Computed values

1. B2 RuAl: PBEsol E_f -0.6 eV/atom [experiment: formation enthalpy -124.1 kJ/mol, or -0.6431 eV/atom (powder, direct synthesis calorimetry)]
2. InAl2P2As in I-4m2, No. 119: PET-OMat-S+D3(BJ) (machine-learned potential) E_f -0.4 eV/atom
3. In2AlAsSb2 in I-4m2, No. 119: PET-OMat-S (machine-learned potential) E_f -0.2 eV/atom
4. TaTiAl6 in Cmmm, No. 65: PET-OMAD-S (machine-learned potential) E_f -0.4 eV/atom
5. MgGeSe3 in R-3, No. 148: PBEsol E_f -0.5 eV/atom
6. In3BP4 in P-43m, No. 215: PET-OMAD-S (machine-learned potential) E_f -0.1 eV/atom
7. HfVWC2 in R3m, No. 160: PBEsol E_f -0.5 eV/atom
8. half-Heusler HfNiSn: vdW-DF-cx E_f -0.6 eV/atom
9. HfSnC2 in P-4m2, No. 115: r2SCAN E_f 0.2 eV/atom
10. ZrTiN2 in R-3m, No. 166: PET-OMAD-S (machine-learned potential) E_f -1.9 eV/atom
11. IrCu2 in I4/mmm, No. 139: r2SCAN+SOC (remark: doubtful: it includes the strain energy of another functional's geometry) E_f 0.1 eV/atom
12. La3ScAs4 in Pm-3m: PBEsol E_f -1.4 eV/atom
13. Hf2TaNbC4 in P4/mmm, No. 123: MACE-MPA-0 (machine-learned potential) E_f -0.8 eV/atom
14. Ti4Mo2CN in P-3m1, No. 164: PBE (remark: doubtful: it includes the strain energy of another functional's geometry) E_f -0.6 eV/atom
15. CdPb3F8 in Pm-3m: PBEsol E_f -2.3 eV/atom
16. Nb2BAs in P6_3/mmc, No. 194: PBEsol E_f -0.8 eV/atom